First-principles data

* GaAlO<sub>3</sub> (#155): HSE06@PBE calculated band gap 5.88 eV; vs experimental value: GaAlO3 (alloy, R-3c): band gap = 6.45 eV (film, XPS energy-loss onset)
* (110)-oriented zinc-blende SiGe surface, 11.9 Å thick hydrogen-passivated film: LDA (remark: doubtful: it includes the strain energy of another functional's geometry) γ (relative to bulk and molecular H<sub>2</sub>) 0.201 J m⁻²
* KNi<sub>2</sub>Se<sub>2</sub> (#139), neutral nickel monovacancy, calculated in a cell of 25 atoms: PBEsol DOS near E<sub>F</sub> (about ±0.4 eV) 1.048 states/eV per atom
* GaAl<sub>4</sub>As<sub>5</sub> (#8), aluminum-site cadmium (site 1 of 4), 12.5% Cd-doped: r2SCAN lattice constant a 13.43 Å, cell parameter along the b axis 3.991 Å, unit cell dimension c 9.956 Å, ⟨d⟩ from the doped site to its 4 NNs 2.622 Å, ΔV<sub>atom</sub>/V<sub>atom</sub> 1.946 %